* ScYAlN₃ (space group P3m1): DFT (PBEsol) formation energy per atom -1.61 eV/atom
* diarsenic triselenide, sheet, +1.6% biaxial strain in its plane: PBE+D3 energy difference ΔE with respect to the unstrained lattice 1.797 meV/atom, average in-plane stress (tensile positive) 0.435 N/m
* ordered Ge₀.₈Sn₀.₂ (space group I-4m2): PET-MAD-S 1.6 (machine-learned potential) elastic stiffness coefficient c44 39.42 GPa, polycrystalline Poisson's ratio ν (Hill average) 0.261, empirical-model Hv 4.734 GPa, polycrystalline longitudinal sound velocity 4.253 km s⁻¹, transverse elastic wave velocity in the polycrystal 2.420 km s⁻¹, ΘD (elastic) 272.5 K
* VReS₄, sheet: GLLB-SC electron band mass 0.51 m_e
* ordered Cd₀.₅Zn₀.₅O (space group P3m1), at 10 GPa: DFT (PBEsol) volumetric strain -7.175 %
* hexagonal WO3 (space group P6/mmm), +4.5% shear strain between [11-20] and [1-100]: DFT (PBE) energy difference ΔE with respect to the unstrained lattice 13.83 meV/atom, shearing stress (τ) 6.366 GPa
* Sr₂PbHfO₆ (space group Fm-3m): r2SCAN meta-GGA volume per atom 14.5 Å³/atom
* Mg₂TlAlCl₈ (space group Cmmm): HSE06@PBE calculated electronic band gap 4.35 eV
* Sr2HfTiO6 (space group C2/m): vdW-DF-C09 volume per atom 12.7 Å³/atom
* ordered MoS₀.₂₅Se₁.₇₅ (space group Pm), -2% uniaxial strain along [100]: GFN1-xTB (tight binding) (remark: doubtful: it relaxed to a cell whose proportions differ from the given one's by over 8%) harmonic mean of the directional hole effective masses 1.278 m_e, energy difference ΔE with respect to the unstrained lattice 3.138 meV/atom, uniaxial tensile stress (negative in compression) -2.568 GPa
* ordered Sn₀.₁₂₅Ge₀.₂₅Si₀.₆₂₅ (space group P3m1), +1.6% biaxial strain in the (0001) plane: PET-OMat-S (machine-learned potential) volume per atom 23.5 Å³/atom
* Ge2SSe, sheet: DFT (PBE) a-axis length 3.825 angstrom, avg. NN distance rNN 2.468 angstrom, vertical height h between the lowest and highest atoms 2.493 angstrom
* barium iron tantalate (space group P4/mmm): MACE-MPA-0 (machine-learned potential) (remark: not the ground state) volume per atom 13.9 Å³/atom
* K2MnSn2O6 (space group C2221): r2SCAN meta-GGA net spin moment 0.45 μB/atom
* CrWN₂ (space group Pmm2), -1% uniaxial strain along [010]: DFT (PBEsol) a-axis length 2.745 angstrom, cell parameter along the b axis 2.746 angstrom, unit-cell parameter c 4.777 angstrom, density ρ 12.17 g/cm^3, avg. NN distance rNN 2.088 angstrom, minimum first-shell distance around N 2.068 angstrom
* hexagonal tungsten silicide: DFT (PBE) volume per atom 13.6 Å³/atom; vs experimental value: WSi2 (I4/mmm): volume 13.48 Å³/atom (diffraction)